crystal  symmetry  method  result  measured
trigonal Zn$_2$SSe  P3m1  PET-OMAD-S+D3(BJ) (machine-learned potential)  cell volume per atom 20.1 Å³ per atom  -
orthorhombic Zr$_4$GeO$_{10}$  Immm  PBE0+D3(BJ)-ATM  calculated minimum direct energy gap 3.460 eV  -
cubic Sb (antimony)  Pm$\bar{3}$m  DFT-PBE  lattice parameter along the a axis 3.111 Å  a = 3.16 Å (diffraction)
Y2In3BN6  Cm  DFT-PBE  electron band mass 0.16 mₑ  -